Computed values

r2SCAN-L gives LiO [P42/mnm] (at 12 GPa) a volume of 8 Å³/atom. In the lab, LiO (P63/mmc) at ambient pressure shows a volume of 8.47 Å³/atom (diffraction).

PBEsol gives MgCa<sub>2</sub>Te<sub>3</sub> [P-3m1] a volume of 29 Å³/atom.

SG4 gives ordered Ga<sub>0.75</sub>Al<sub>0.25</sub>P<sub>0.75</sub>Sb<sub>0.25</sub> [R3m] a volume of 22 Å³/atom.

PBEsol gives ordered CdS<sub>0.5</sub>Se<sub>0.25</sub>Te<sub>0.25</sub> [P4mm] a volume of 23 Å³/atom.

r2SCAN+rVV10 predicts that InMn [P4/mmm] has a volume of 18 Å³/atom.

r2SCAN+D3(BJ)-ATM predicts that SiSe<sub>2</sub> [P6<sub>3</sub>22] has a volume of 34 Å³/atom. Experiment gives SiSe2 (Ibam) a volume of 28.25 Å³/atom (diffraction).

LDA predicts that Ru<sub>2</sub>AlSc [Fm-3m] has a volume of 14 Å³/atom.

rVV10 predicts that HgCPN [P21/m] has a volume of 21 Å³/atom.

PET-OMAD-S (machine-learned potential) predicts that W6PtAg [Pm-3] has a volume of 16 Å³/atom.

PBEsol gives ZnRhPtTi [I-4m2] a volume of 14 Å³/atom.

EAM (force field) predicts that Fe3Ni2 [I4/mmm] has a volume of 11 Å³/atom.

EAM (force field) predicts that Heusler ZrPd2Al [Fm-3m] has a volume of 18 Å³/atom.

LC-ωPBE gives CaS<sub>2</sub> [Immm] a volume of 23 Å³/atom.

PBEsol gives Zn<sub>3</sub>HgCd<sub>3</sub>Te<sub>7</sub> [R3m] a volume of 31 Å³/atom.

r2SCAN gives HgRh<sub>2</sub>Nb [Fmmm] a volume of 16 Å³/atom.

PBEsol+D3(BJ) gives CsHg4P2As [P4/mmm] a volume of 24 Å³/atom.

r2SCAN+D3(BJ)-ATM gives Mg3Cd2ZnTe6 [P3m1] a volume of 33 Å³/atom.

r2SCAN+rVV10 predicts that Sn<sub>2</sub>BaTl<sub>2</sub>Te<sub>4</sub> [C2/m] ([010] axis strained uniaxially by -3%) has a volume of 35 Å³/atom.

PET-MAD-S 1.6 (machine-learned potential) predicts that Al<sub>2</sub>InN<sub>3</sub> [Imm2] (under biaxial strain of +1% in the (010) plane) has a volume of 12 Å³/atom.

LDA predicts that β-Ga<sub>2</sub>Se<sub>3</sub> (under biaxial strain of +0.8% in the (001) plane) has a volume of 24 Å³/atom. Experiment gives unstrained Ga2Se3 (Cc) a volume of 24.56 Å³/atom (diffraction).

PBEsol gives SrSe<sub>2</sub> [C2/m] a volume of 27 Å³/atom.

optPBE-vdW predicts that Cu<sub>4</sub>NbMg [F-43m] has a volume of 14 Å³/atom.

GAM predicts that Ba2YZrO6 [C2/m] (-2.4% biaxial strain in the (001) plane) has a volume of 16 Å³/atom.

HSE06 predicts that CuRuTi<sub>2</sub> [P4/mmm] has a volume of 14 Å³/atom.